| Crystal | Symmetry | System | Theory | Remark | Result | measured |
|---|---|---|---|---|---|---|
| FeNi2 | Fd-3m, cubic | - | LAK | doubtful: it includes the strain energy of another functional's geometry | total energy with respect to the Cmmm structure 160.2 meV per atom | - |
| CsRbPtCl6 | F-43m, cubic | at p = 8 GPa | DFT-r2SCAN | - | frequency of the lowest Γ-point optical mode (negative values denote imaginary frequencies) 77.27 cm-1 | - |
| In6AlN7 | C2/m | - | r2SCAN+rVV10 | doubtful | hole conductivity effective mass (directional harmonic mean) 0.601 m_0 | - |
| Pb3Ti2SnO9 | Pm, monoclinic | -2% biaxial strain parallel to (001) | DFT-PBEsol | - | a 5.601 Å; b-axis lattice constant 3.880 Å; c lattice constant 9.044 Å; mass density 8.614 g/cm³; mean NN distance 2.025 Å; distance from titanium to the closest atom in its first coordination shell 1.788 Å | - |
| LiAgClBr | P4/mmm, tetragonal | -2.4% biaxial strain parallel to (100) | PBE+D3 | - | theoretical minimum direct band gap 3.230 eV | - |
| SnPN3 | Amm2, orthorhombic | - | PET-OMAD-S (machine-learned potential) | - | frequency of the lowest Γ-point optical mode (negative values denote imaginary frequencies) -60.26 cm-1 | - |
| MoFeP2 | P-3m1, trigonal | - | SevenNet-l3i5 (machine-learned potential) | - | cell volume per atom 13.6 Å^3/atom | - |
| HFeO2 | P-1, triclinic | at p = 6 GPa | DFT-HSE06 | - | theoretical band gap E_g 3.28 eV | - |
| Ge2Sb2Te5 | Cm | +2.4% uniaxial strain along [010] | DFT-PBEsol | - | a 13.32 Å; b-axis lattice constant 6.152 Å; c lattice constant 9.417 Å; mass density 6.210 g/cm³; mean NN distance 2.842 Å; distance from germanium to the closest atom in its first coordination shell 2.738 Å | unstrained Ge2Sb2Te5 (trigonal, P-3m1): density 6.441 g/cm³ (X-ray density) |
| beta-cuprous mercuric iodide | - | - | DFT (LDA) | - | theoretical band gap E_g 0.28 eV | Cu2HgI4 (I-42m): band gap 1.96 eV (film, optical measurement) |
| Zr4Al2CN | P-3m1, trigonal | - | PET-MAD-S 1.6 (machine-learned potential) | - | arithmetic mean of the Voigt and Reuss shear moduli 97.17 GPa; E_VRH 231.1 GPa; elastic stiffness constant C11 258.1 GPa; elastic stiffness constant C12 57.12 GPa; elastic stiffness constant C13 65.72 GPa; elastic stiffness constant C33 223.8 GPa | - |
| Sr3CoTaO7 | Aea2, orthorhombic | - | PBE+U | - | cell volume per atom 14.0 Å^3/atom | - |
| TiTaNb2N4 | P3m1 | +1.5% biaxial strain in the (0001) plane | PET-MAD-S 1.6 (machine-learned potential) | - | energy difference ΔE with respect to the unstrained lattice 8.877 meV per atom; mean in-plane stress σ_∥ (positive = tensile) 8.924 GPa | - |
| Au4Cu2Pd3Sn3 | P3m1, trigonal | - | MACE-MPA-0 (machine-learned potential) | without LO-TO splitting | highest Γ-point phonon frequency 277 cm-1 | - |
| lithium indate | I41/amd, tetragonal | uniaxial strain ε = -1% along [001] | DFT-PBE | - | frequency of the lowest Γ-point optical mode (negative values denote imaginary frequencies) 109.0 cm-1 | - |
| fluorite-type strontium dichloride | Fm-3m, cubic | - | DFT-PBEsol | - | VRH Poisson's ratio 0.327; polycrystalline longitudinal elastic wave velocity v_l 4.288 km/s; polycrystalline shear wave velocity 2.173 km/s; θ_D from the mean sound velocity 240.3 K | Poisson's ratio 0.292, longitudinal speed of sound 4.284 km/s (fluorite, single crystal, 298 K, isotropic Hill average from single-crystal elastic constants, Brillouin scattering), transverse speed of sound 2.25 km/s (195 K, orientational average), Debye temperature 224 K (fluorite, calorimetric, from low-temperature specific heat) |